Calculations on Al2N [No. 6] with r²SCAN yield a cell volume per atom of 12.5 Å3/atom.
With r²SCAN+rVV10, we obtain for SiB2O5 [No. 20] (NM calculation) a cell volume per atom of 11.4 Å3/atom.
Calculations on Au2RuO5 [No. 58] with r²SCAN yield a cell volume per atom of 13.6 Å3/atom.
Calculations on Ni3SnO5 [P21/m] with r²SCAN+U+rVV10 yield a cell volume per atom of 10.2 Å3/atom.
Calculations on Mn2F5 [No. 2] with r²SCAN+U yield a cell volume per atom of 13.3 Å3/atom.
Calculations on CaTi5Ag [No. 160] with r²SCAN yield a cell volume per atom of 19.6 Å3/atom.
Experimentally, LaAlO3 (Pm-3m) has a volume of 11.11 Å³/atom (diffraction). Calculations on lanthanum aluminate [No. 2] with r²SCAN yield a cell volume per atom of 14.3 Å3/atom.
Calculations on K2SrCdSb2 [No. 26] with r²SCAN+rVV10 yield a cell volume per atom of 33.1 Å3/atom.
Calculations on Zn2Co3ReAsS7 [P-43m] with r²SCAN yield a cell volume per atom of 16.3 Å3/atom.
Calculations on Li16Ba3Te11 [No. 166] with r²SCAN+rVV10 yield a cell volume per atom of 27.1 Å3/atom.
Calculations on BiGaTiS5 [No. 143] with r²SCAN+rVV10 yield a cell volume per atom of 22.3 Å3/atom.
With r²SCAN, we obtain for SrCaSc2O5 [P212121] a cell volume per atom of 14.2 Å3/atom.
Calculations on BiInTe2 [No. 166] with rev-vdW-DF2 yield a cell volume per atom of 33.6 Å3/atom.
Calculations on Pb3Os2O8 [No. 10] with HSE06 yield a cell volume per atom of 16.6 Å3/atom.
In experiments on Zn2Mn2Nb2O9 (P3c1), the volume is 11.46 Å³/atom (diffraction). Calculations on Zn2Mn2Nb2O9 [No. 165] with r²SCAN+U yield a cell volume per atom of 11.4 Å3/atom.
With r²SCAN+rVV10, we obtain for CuTiSbS4 [No. 12] a cell volume per atom of 24.0 Å3/atom.
Calculations on silicon ditelluride [No. 122] with r²SCAN yield a cell volume per atom of 34.6 Å3/atom.
Calculations on Ca2PbTe3 [No. 139] with r²SCAN+rVV10 yield a cell volume per atom of 32.9 Å3/atom.
With r²SCAN+rVV10, we obtain for RhVS4 [No. 62] a cell volume per atom of 16.6 Å3/atom.
With r²SCAN+rVV10, we obtain for HfCo2Bi [Pmma] a cell volume per atom of 18.8 Å3/atom.
With r²SCAN, we obtain for Y2MgPdO5 [No. 11] a cell volume per atom of 12.4 Å3/atom.
With r²SCAN, we obtain for La2NbO5 [No. 12] a cell volume per atom of 15.6 Å3/atom.
Calculations on Rb3Y(AsO4)2 [No. 164] with r²SCAN yield a cell volume per atom of 17.3 Å3/atom.
Calculations on CaHg2O3 [No. 5] with r²SCAN yield a cell volume per atom of 17.0 Å3/atom.
With r²SCAN, we obtain for Cu3ZrO4 [No. 12] a cell volume per atom of 13.2 Å3/atom.
With r²SCAN, we obtain for BaSrCrRuO6 [P3m1] a cell volume per atom of 12.6 Å3/atom.
With r²SCAN, we obtain for In7Si2 [No. 12] a cell volume per atom of 25.8 Å3/atom.
Calculations on SrZrSi [No. 139] with r²SCAN yield a cell volume per atom of 26.7 Å3/atom.
With r²SCAN+rVV10, we obtain for MgGaAlSnAs4 [No. 82] a cell volume per atom of 24.8 Å3/atom.
Calculations on ordered Mg0.25Hg0.75O [No. 2] with r²SCAN+rVV10 yield a cell volume per atom of 14.9 Å3/atom.
With r²SCAN+rVV10, we obtain for YCuNiS4 [No. 62] a cell volume per atom of 19.1 Å3/atom.
With r²SCAN+rVV10, we obtain for Zn2S3 [P21] a cell volume per atom of 20.6 Å3/atom.